First-principles data

Experimentally, unstrained HfS2 (1T, P-3m1) has a highest zone-centre phonon of 337.4 cm⁻¹ (single crystal, 300 K, Raman scattering). DFT (LDA) gives 1T-HfS$_{2}$ in P$\bar{3}$m1 (+1.5% biaxial strain in the (0001) plane) (remark: without LO-TO splitting) a maximum zone-center phonon frequency (no LO-TO splitting) of 335 cm⁻¹.
rVV10 predicts that Zn$_{2}$Al$_{2}$S$_{2}$Se$_{3}$ in P$\bar{3}$m1 (remark: without LO-TO splitting) has a maximum zone-center phonon frequency (no LO-TO splitting) of 535 cm⁻¹.
PET-MAD-S 1.6+D3(BJ) (machine-learned potential) predicts that Zn2SeTe in P3m1 (remark: without LO-TO splitting) has a maximum zone-center phonon frequency (no LO-TO splitting) of 239 cm⁻¹.
DFT-HSE06 predicts that AgNi$_{2}$Cu$_{3}$ in P6/mmm (remark: without LO-TO splitting) has a maximum zone-center phonon frequency (no LO-TO splitting) of 343 cm⁻¹.
DFT-r2SCAN gives HgMg3Te4 in Amm2 (-1% uniaxial strain along [001]) (remark: without LO-TO splitting) a maximum zone-center phonon frequency (no LO-TO splitting) of 279 cm⁻¹.
DFT-r2SCAN gives orthorhombic SnS in Pnma (+2% uniaxial strain along [001]) (remark: without LO-TO splitting) a maximum zone-center phonon frequency (no LO-TO splitting) of 297 cm⁻¹.
PET-OMat-S (machine-learned potential) predicts that MgAg$_{2}$SiS$_{4}$ in I$\bar{4}$ (remark: without LO-TO splitting) has a maximum zone-center phonon frequency (no LO-TO splitting) of 475 cm⁻¹.
HSE06+D3(BJ) predicts that ZnCdAl$_{2}$Br$_{8}$ in P1 (remark: without LO-TO splitting) has a maximum zone-center phonon frequency (no LO-TO splitting) of 453 cm⁻¹.